DFT results

Within r2SCAN, CsScSe2 (cesium scandium selenide) in R-3m is found to have an effective mass of electrons of 0.56 m0.
BaInSb (barium indium antimonide) in P3m1 was studied in HSE06, where its effective mass of electrons equals 0.30 m0.
LiIrTe2 in P-3m1 was studied in PBEsol, where its softest optical mode frequency at q = 0 (negative if unstable) equals 147.9 cm⁻¹.
Within PBEsol, K2ScBO4 in I-4 is found to have a volume of 13.9 Å^3/atom.
Within r2SCAN+D4, Sr5Se2S2Te in Cm is found to have a harmonic mean of the directional hole effective masses of 0.505 m0.
LiGaSSe in I2_12_12_1 was studied in M11-L, where its calculated smallest valence-to-conduction band gap at the same k-point equals 2.796 eV.
Within HSE06, CaMgLuWO6 in Cm is found to have a volume of 12.2 Å^3/atom.
Within PET-OMat-S (machine-learned potential), Hg4STe3 in R3m is found to have a softest optical mode frequency at q = 0 (negative if unstable) of 17.74 cm⁻¹.
Within PBEsol, CaRh2GeP in I4mm is found to have an electron-phonon resistivity at 300 K of 24.9 μΩ·cm.
Mg2Cd3HgTe6 (magnesium cadmium mercury telluride) in P3m1 was studied in PET-OMat-S (machine-learned potential), where its bulk modulus equals 35 GPa.
Within PET-OMat-S (machine-learned potential), In5P4As in R3m is found to have a G_VRH of 29.81 GPa, a polycrystalline Young's modulus (Hill) of 75.92 GPa, an elastic stiffness constant C11 of 101.7 GPa, an elastic stiffness constant C12 of 36.65 GPa, an elastic stiffness constant C13 of 29.11 GPa and an elastic stiffness constant C33 of 109.3 GPa.
NaSbSe2 in R-3m (+1.5% biaxial strain in the (11-20) plane) was studied in HSE06 (remark: without LO-TO splitting), where its highest optical phonon frequency at Γ equals 194 cm⁻¹.
Cu3Au-type Mn3Pt (-1.2% uniaxial strain along [110]) was studied in HSE06 (remark: doubtful: the cells may differ in a second way, such as a distortion that only some of them made, so their differences needn't come from the stated change; without LO-TO splitting), where its highest optical phonon frequency at Γ equals 262 cm⁻¹.
RuPt2 intermetallic in I4/mmm was studied in PBEsol, where its density of states within about 0.2 eV of the Fermi energy equals 1.099 states/eV per atom and its average vF equals 3.445 10⁵ m/s.
Within r2SCAN, CsHS3 in P21 is found to have a static dielectric constant κ of 6.2.
CaLaZn2As2 (calcium lanthanum zinc arsenide) in P-3m1 was studied in r2SCAN+SOC, where its volume equals 22.5 Å^3/atom.
Al2S3 (aluminum sulfide) in C2/m (-3% biaxial strain in the (001) plane, other dimensions held) was studied in rVV10, where its calculated bandgap equals 2.12 eV. When unstrained Al2S3 (α, P61) is measured, the band gap is 4.1 eV (300 K).
Al4PAs2Sb in P-42m (+2.4% uniaxial strain along [110]) was studied in PBEsol (remark: without LO-TO splitting), where its highest optical phonon frequency at Γ equals 385 cm⁻¹.
Within PBEsol, AlGa2P2Sb in Cm (-1% biaxial strain in the (100) plane) (remark: doubtful) is found to have an ε∞ (isotropic average) of 11.70 and a polarization-averaged long-wavelength refractive index of 3.420.
Within HSE06, TiCrNiAl intermetallic in F-43m (-1.2% uniaxial strain along [001]) is found to have a calculated bandgap of 0.19 eV.
Hg2SnGeP4 in I-4 was studied in HSE06, where its effective mass of electrons equals 0.04 m0.
Within r2SCAN, MgPt2Al intermetallic in I4/mmm is found to have a volume of 14.8 Å^3/atom.
Mg2YBiO6 in R3 was studied in PBEsol, where its elastic stiffness constant C33 equals 182.5 GPa, its elastic stiffness constant C44 equals 73.38 GPa, its Poisson's ratio (Voigt–Reuss–Hill average) equals 0.269, its isotropic aggregate VP equals 6.020 km/s, its speed of sound (shear waves, polycrystal) equals 3.383 km/s and its θD from elastic constants equals 487.1 K.
TiCoZn in Cmcm was studied in HSE06, where its bulk modulus equals 165 GPa.
Within PET-OMAD-S (machine-learned potential), TiTaN2 (titanium tantalum nitride) in P-3m1 is found to have an elastic stiffness constant C44 of 164.1 GPa, a Poisson's ratio (Voigt–Reuss–Hill average) of 0.257, an isotropic aggregate VP of 6.925 km/s, a speed of sound (shear waves, polycrystal) of 3.962 km/s and a θD from elastic constants of 606.4 K.
Within PBEsol, CdZn4SSe4 in R3m is found to have an effective mass of electrons of 0.09 m0.
Cs2Li2Cd2Se3S in C2 was studied in HSE06, where its calculated bandgap equals 2.75 eV.
Li4SrP2 in R-3m was studied in PET-OMAD-S (machine-learned potential), where its enthalpy of formation equals -0.85 eV per atom.
Cu2GeSe3 in Cmc2_1 was studied in vdW-DF2, where its volume equals 24.9 Å^3/atom. Experimentally, Cu2GeSe3 (Cc) has a volume of 21.48 Å³/atom (293 K, diffraction).
Sc2ZrGaN (scandium zirconium gallium nitride) in P4/mmm was studied in MACE-MPA-0 (machine-learned potential), where its bulk modulus equals 119 GPa.
BaPdZnIn intermetallic in R3m was studied in LDA, where its density of states within about 0.2 eV of the Fermi energy equals 0.570 states/eV per atom and its average vF equals 4.637 10⁵ m/s.
YCuSe2 in R-3m was studied in LDA (remark: without LO-TO splitting), where its highest optical phonon frequency at Γ equals 342 cm⁻¹.